Lattice constant a: theory against experiment

CaCu3Ru4O12 (Im-3). Calculations give 7.466 Å with PBE. In the lab it is 7.421 Å (295 K, powder X-ray diffraction).

Ta4Ni2C (Fd-3m). Calculations give 11.68 Å with PBE. Measurements give 11.61 Å (eta (filled Ti2Ni type)).

Mn3Ta2O8 (I41/a). Calculations give 11.2 Å with vdW-DF-cx, 11.27 Å with PBE0, 11.16 Å with PBEsol, 11.01 Å with LDA and 11.34 Å with PBE. In the lab it is 11.213 Å (100 K, diffraction) and 11.273 Å (tetragonal anion-deficient fluorite-related, 300 K, powder neutron diffraction).

SmCo9Si2 (I41/amd). Calculations give 9.684 Å with PBE. In the lab it is 9.752 Å (diffraction).

Sc2CrRh5B2 (P4/mbm). Calculations give 9.345 Å with PBE. Experiment gives 9.337 Å (diffraction) and 9.352 Å (298 K).

KRuO4 (I41/a). Calculations give 5.636 Å with r²SCAN, 5.742 Å with PBE and 5.628 Å with PBEsol. Measurements give 5.609 Å (scheelite type, X-ray diffraction) and 5.61 Å (scheelite).

BTe3O3F15 (P63/m). Calculations give 9.166 Å with HSE06+D3. In the lab it is 9.218 Å (diffraction).

C15 ZrNi2. Calculations give 6.915 Å with r²SCAN, 6.873 Å with PBEsol and 6.97 Å with PBE. In the lab it is 6.925 Å (MgCu2 type (C15)), 6.915 Å (C15) and 6.902 Å (C15, X-ray diffraction).

half-Heusler ScPtSb (F-43m). Calculations give 6.312 Å with PBEsol, 6.273 Å with LDA, 6.357 Å with r²SCAN and 6.391 Å with PBE. Experiment gives 6.312 Å (powder).

Ba3SmInS6 (R-3c). Calculations give 11.95 Å with PBEsol. In the lab it is 12.063 Å (K4CdCl6 type) and 12.063 Å (153 K, diffraction).

LuAg4 (I4/m). Calculations give 6.696 Å with r²SCAN. Measurements give 6.67 Å (MoNi4 type (D1a), powder).

Chevrel-phase Mo6AgSe8. Calculations give 9.806 Å with r²SCAN. Experiment gives 9.65 Å (rhombohedral, hexagonal axes).

Th3P4 (I-43d). Calculations give 8.675 Å with r²SCAN. In the lab it is 8.617 Å (Th3P4 type (cI28)), 8.6 Å (Th3P4 type), 8.618 Å (Th3P4 type) and 8.653 Å.

TaFeB (P-62m). Calculations give 5.906 Å with PBEsol. In the lab it is 5.984 Å (ZrNiAl type, X-ray diffraction).

Sm2O2Se (P-3m1). Calculations give 3.874 Å with PBEsol. In the lab it is 3.916 Å (diffraction) and 3.922 Å (single crystal, 100 K, single-crystal X-ray diffraction).

DyAgCu4 (F-43m). Calculations give 7.03 Å with PBEsol. In the lab it is 7.112 Å (AuBe5 type, powder, X-ray diffraction).